Calculated properties

When Ti2RuAl in Fm-3m is calculated with r2SCAN, the total magnetic moment per atom is 0.00 μ_B/atom.

We ran r2SCAN on Ta6Au3N2 in C2/m and found that its total magnetic moment per atom is 0.00 μ_B/atom.

When AuAg16B15O32 in No. 1 is calculated with r²SCANh, the total magnetic moment per atom is 0.00 μ_B/atom.

Experiment gives MnFe2Si (Fm-3m) a saturation moment per atom of 0.575 μB (saturation magnetization). We ran r2SCAN on Heusler MnFe2Si and found that its total magnetic moment per atom is 0.00 μ_B/atom.

When Ca2Li3PN4 in No. 11 is calculated with r2SCAN, the total magnetic moment per atom is 0.00 μ_B/atom.

When ReNb10AlSr8Tl4O40 in No. 83 is calculated with r²SCANh, the total magnetic moment per atom is 0.00 μ_B/atom.

We ran r2SCAN on BaSrSc6Ti2Os6Sb2 in P4/nmm and found that its total magnetic moment per atom is 0.00 μ_B/atom.

We ran r²SCAN+rVV10 on AuNa2 in No. 140 and found that its total magnetic moment per atom is 0.00 μ_B/atom.